DFT results

SrPbCdO₂Cl₂ (space group Cm, no. 8); GGA-PBEsol; heat of formation -1.73 eV atom⁻¹
Y2Pd2Ge (space group Immm); SCAN; D(E) averaged from about 0.2 eV below to about 0.2 eV above E_F 0.565 states/eV per atom
BaPdCuGa (space group R3m, no. 160), +3% equibiaxial strain in (0001); r²SCAN; lowest ω_opt(Γ) (< 0 if imaginary) 43.04 1/cm
TiRu₂Pt₂Al₃ (space group P4mm, no. 99); GGA-PBEsol; cell volume per atom 14.0 Å³/atom
BeIn₂SnAs₂P₂ (space group C2, no. 5); LDA; cell volume per atom 23.1 Å³/atom
CaMnF6 (space group R-3m), on the lattice of SrMnF6; PBEsol+DMFT; largest local d moment surviving at long times in the paramagnet 2.949 μ_B; largest instantaneous d-shell magnetic moment 3.101 μ_B
Al₂IClBr₄ (space group P1, no. 1); r2SCANh+SOC; computed E_g 4.20 eV
RhSi2 (space group Fm-3m); HSE06; elastic stiffness c44 25.87 GPa; VRH Poisson's ratio 0.456; longitudinal sound velocity v_l (polycrystalline) 5.780 km/s; transverse sound velocity v_t of the polycrystalline aggregate 1.645 km/s; Debye temperature from elastic constants 227.5 K
SnSi3 (space group P-4m2); HISS; computed E_g 0.96 eV
InSnCu₄ (space group F4̄3m, no. 216); MACE-MPA-0 (machine-learned potential); lowest ω_opt(Γ) (< 0 if imaginary) 64.15 1/cm
BeZnSn2As4 (space group I-4); AK13 (remark: doubtful); CBM effective mass 0.11 m0
LaTiSi₃ (space group P6₃/mmc, no. 194); GGA-PBEsol; lowest ω_opt(Γ) (< 0 if imaginary) 88.05 1/cm; basal-plane ρ_e-ph at 300 K 25.68 μΩ·cm; phonon-limited resistivity along the c axis at 300 K 27.01 μΩ·cm; dimensionless electron–phonon coupling λ_el-ph 0.196; electron MFP at 300 K 13.23 nm
WZrSiGe (space group Pmm2); r2SCAN+rVV10; D(E) averaged from about 0.2 eV below to about 0.2 eV above E_F 0.391 states/eV per atom
L12 Pd₃Sn; LDA; cell volume per atom 15.3 Å³/atom [measured: volume 15.71 Å³/atom (diffraction)]
Ge3Se4O2 (space group P1), +1.2% biaxial strain in the (010) plane; LDA; E_strain 1.468 meV/atom; direction-averaged in-plane stress σ_ip (positive for tension) 0.874 GPa
ZnAl2O4 spinel (space group Fd-3m), -1% biaxial strain in the (001) plane; r²SCAN; mass density 4.659 g/cm3; mean nearest-neighbour distance 1.906 Å; minimum distance from Al to its nearest neighbors 1.900 Å; maximum first-shell bond length around aluminum 1.919 Å; lattice strain perpendicular to the (001) planes 1.083 % [measured: unstrained ZnAl2O4 (gahnite, Fd-3m): density 4.62 g/cm³]
rock-salt ZnO (space group Fm-3m), +1% uniaxial strain along [001]; LDA; cell volume per atom 9.4 Å³/atom [measured: unstrained ZnO (P63mc): volume 11.80 Å³/atom (diffraction)]
CdMg₄S₂Se₃ (space group R3m, no. 160); GGA-PBEsol; computed minimum direct band gap 2.012 eV
CdSbAs (space group P3m1, no. 156); optB86b-vdW; computed E_g 0.00 eV
MoWAu8 (space group Cmmm); EAM (force field); bulk elastic modulus 157 GPa
L12 AgCu₃, keeping the PdCu₃ lattice; r²SCAN; lowest ω_opt(Γ) (< 0 if imaginary) 140.6 1/cm
AgSb (space group Amm2, no. 38); MS-PBEl; D(E) averaged from about 0.2 eV below to about 0.2 eV above E_F 0.478 states/eV per atom
Ca3Cd2Se4Te (space group Cm); GGA-PBEsol; heat of formation -1.32 eV atom⁻¹
PtB (space group I4₁/amd, no. 141), keeping the NiB lattice; r2SCAN+SOC; D(E) averaged from about 0.2 eV below to about 0.2 eV above E_F 0.247 states/eV per atom
antiperovskite Sr3SnO (space group Pm-3m), +2.4% biaxial strain in the (001) plane, other dimensions held; LDA (remark: without LO-TO splitting); highest Γ-point phonon frequency 266 1/cm
Ga₂AlAsSb₂ (space group I4̄m2, no. 119), [110] axis strained uniaxially by -2%; GGA-PBEsol; mean strain normal to the load axis 0.520 %
Sc₄HfTiIn₆ (space group I4/mmm, no. 139), +1.5% equibiaxial strain in (001); r²SCAN; lowest ω_opt(Γ) (< 0 if imaginary) 66.52 1/cm
Cu3AgCl4 (space group I-42m); r²SCAN; cell volume per atom 20.9 Å³/atom
LaMn2AlGaC (space group P4mm); HSE06; D(E) averaged from about 0.4 eV below to about 0.4 eV above E_F 0.358 states/eV per atom; spin polarization near E_F -3.58 %; largest atomic spin magnetic moment 3.463 μ_B
MgSc2Te4 (space group R-3m); LDA; computed minimum direct band gap 1.393 eV
Co2Si (space group P-62m); HISS; D(E) averaged from about 0.2 eV below to about 0.2 eV above E_F 0.175 states/eV per atom; spin polarization near E_F -4.51 %; largest atomic spin magnetic moment 1.479 μ_B
Ta₂Cu (space group I4/mmm, no. 139); AM05; cell volume per atom 15.6 Å³/atom